crystal, symmetry, method, remark, result, expt.
ZrNbCN, P3m1, PET-OMAD-S (machine-learned potential), -, C44 123.0 GPa; Poisson's ratio (Hill) 0.264, -
ZrSiO4, I41/amd, DFT (r2SCAN), -, C44 110.3 GPa; Poisson's ratio (Hill) 0.296; polycrystalline P-wave velocity 8.948 km s⁻¹; transverse elastic wave velocity in the polycrystal 4.815 km s⁻¹; θD from the mean sound velocity 720.5 K, "C44 = 113.3 GPa (zircon), Poisson's ratio = 0.25 (zircon, 298 K), longitudinal speed of sound = 8.935 km/s (zircon, single crystal, 298 K, Hill average from single-crystal elastic constants, ultrasonic pulse), transverse speed of sound = 4.828 km/s (zircon, single crystal, 298 K, Hill average from single-crystal elastic constants, ultrasonic pulse), Debye temperature = 718 K (single crystal, from elastic constants, mean sound speed from measured single-crystal elastic constants)"
CoPtCu, P4mm, SevenNet-0 (machine-learned potential), -, C44 71.95 GPa; Poisson's ratio (Hill) 0.363; polycrystalline P-wave velocity 4.281 km s⁻¹; transverse elastic wave velocity in the polycrystal 1.986 km s⁻¹; θD from the mean sound velocity 283.9 K, -
InGa4P4As, R3m, PET-OMat-S+D3(BJ) (machine-learned potential), -, C44 36.06 GPa; Poisson's ratio (Hill) 0.266; Vickers hardness predicted by an empirical model 6.228 GPa; polycrystalline P-wave velocity 5.349 km s⁻¹; transverse elastic wave velocity in the polycrystal 3.021 km s⁻¹; θD from the mean sound velocity 358.3 K, -
InVO4, I41/a, DFT (PBEsol), -, C44 30.25 GPa; Poisson's ratio (Hill) 0.390; polycrystalline P-wave velocity 6.037 km s⁻¹; transverse elastic wave velocity in the polycrystal 2.567 km s⁻¹; θD from the mean sound velocity 389.4 K, -
La4PSe3, I4/mmm, SevenNet-l3i5 (machine-learned potential), -, C44 16.07 GPa; Poisson's ratio (Hill) 0.303; polycrystalline P-wave velocity 4.263 km s⁻¹; transverse elastic wave velocity in the polycrystal 2.268 km s⁻¹; θD from the mean sound velocity 247.5 K, -
GaBi2, I4/mmm, MACE-MPA-0 (machine-learned potential), -, C44 13.20 GPa; Poisson's ratio (Hill) 0.450, -
TiTaNiAu, P4mm, PET-OMat-S (machine-learned potential), -, C44 94.82 GPa; Poisson's ratio (Hill) 0.319; polycrystalline P-wave velocity 4.525 km s⁻¹; transverse elastic wave velocity in the polycrystal 2.334 km s⁻¹; θD from the mean sound velocity 310.8 K, -
Ca2MgRh3, P63/mmc, MACE-MPA-0 (machine-learned potential), -, C44 21.75 GPa; Poisson's ratio (Hill) 0.338; polycrystalline P-wave velocity 4.558 km s⁻¹; transverse elastic wave velocity in the polycrystal 2.255 km s⁻¹; θD from the mean sound velocity 282.1 K, -
Fe6Co5Ni, P-3m1, EAM (force field), -, C44 56.47 GPa; Poisson's ratio (Hill) 0.339; polycrystalline P-wave velocity 5.609 km s⁻¹; transverse elastic wave velocity in the polycrystal 2.766 km s⁻¹; θD from the mean sound velocity 410.8 K, -
TaNbC, P3m1, PET-OMAD-S (machine-learned potential), -, C44 65.86 GPa; Poisson's ratio (Hill) 0.314, -
Ni4Cu3Al, I4/mmm, EAM (force field), doubtful: it relaxed to a cell whose proportions differ from the given one's by over 8%, C44 76.28 GPa; Poisson's ratio (Hill) 0.294; polycrystalline P-wave velocity 4.746 km s⁻¹; transverse elastic wave velocity in the polycrystal 2.561 km s⁻¹; θD from the mean sound velocity 374.1 K, -